First-principles data

r2SCANh gives Mg4HfTi5O16 (Cm) a computed band-gap energy of 4.1 eV.

GW (G₀W₀@r2SCAN) gives α-gallium(III) oxide (R-3c) (start: r²SCAN) a computed band-gap energy of 5.2 eV. Experimentally, Ga2O3 (R-3c) has a band gap of 5.1 eV (α, corundum).

r2SCAN+rVV10 gives A15 niobium (non-spin-polarized) a computed band-gap energy of 0.0 eV. Experimentally, Nb (Im-3m) has a band gap of 0 eV (a metal, no gap).

HSEsol gives Cs12Pb11GaBr24Cl12 (Cm) a computed band-gap energy of 1.1 eV.

DFT-HSE06 gives YCuTe2 (P3m1) a computed band-gap energy of 1.2 eV. Experimentally, YCuTe2 (low-temperature trigonal, P-3m1) has a band gap of 0.6 eV (ceramic).

HSE06 with spin-orbit coupling gives Ag2InBSe4 (I-4) a computed band-gap energy of 1.5 eV.

r2SCAN+rVV10 gives Er2CdS4 spinel (remark: 4f levels left out) a computed band-gap energy of 1.6 eV. As measured, Er2CdS4 (Fd-3m) has an optical gap of 1.8 eV (spinel, approximate, optical absorption).

HSE06 with spin-orbit coupling predicts that Zn2Si2SbAs3 (C2) has a computed band-gap energy of 1.3 eV.

PBE0 predicts that Ca7Zr8Sn(BO3)16 (R-3) has a computed band-gap energy of 5.4 eV.

DFT-r2SCAN gives ErB2C2 (P4/mbm) (remark: 4f levels left out) a computed band-gap energy of 0.0 eV.

an optimally tuned hybrid with spin-orbit coupling gives Zn2SnSiP4 (I-4) a computed band-gap energy of 2.0 eV.

DFT-r2SCAN predicts that KSi2BO6 (P212121) has a computed band-gap energy of 6.2 eV.

DFT-HSE06 predicts that Cs2Hg3Se4 (Ibam) has a computed band-gap energy of 2.3 eV. Measurements on it find a band gap of 2.1 eV.

an optimally tuned hybrid with spin-orbit coupling predicts that CaWO4 (calcium tungstate) (I41/a) has a computed band-gap energy of 6.6 eV.

DFT-HSE06 predicts that ZnMnAl4Se8 (P-4) has a computed band-gap energy of 3.2 eV.

r2SCANh predicts that zincblende cadmium telluride (F-43m) has a computed band-gap energy of 1.6 eV. In the lab, it shows a band gap of 1.47 eV (direct).

DFT-HSE06 gives Ca3Ga2Ge4O14 (calcium gallogermanate) (C2) a computed band-gap energy of 5.0 eV.

DFT-HSE06 gives TiAs2O7 (titanium pyroarsenate) (C2/c) a computed band-gap energy of 4.6 eV.

DFT-r2SCAN gives 2-MnP4 (P-1) a computed band-gap energy of 0.6 eV. Experimentally, MnP4 (monoclinic 8-layer (8L), C2/c) has a band gap of 0.28 eV (single crystal, thermal gap, twice the resistivity activation energy, resistivity vs temperature).

DFT-HSE06 gives ZnAlON (Pca21) a computed band-gap energy of 3.6 eV.

DFT-r2SCAN gives Pd5Hg3 (Cmmm) a computed band-gap energy of 0.0 eV.

DD-RSH-CAM with spin-orbit coupling gives M-LiTa3O8 a computed band-gap energy of 6.1 eV.

DFT-HSE06 gives Sr2Al2SiO7 (P21) a computed band-gap energy of 6.0 eV. Experiment gives Sr2Al2SiO7 (tetragonal, P-421m) an optical gap of 5.72 eV (powder, host absorption edge, undoped, diffuse reflectance).

DFT-HSE06 predicts that ZrNbO4F (Cc) has a computed band-gap energy of 4.8 eV.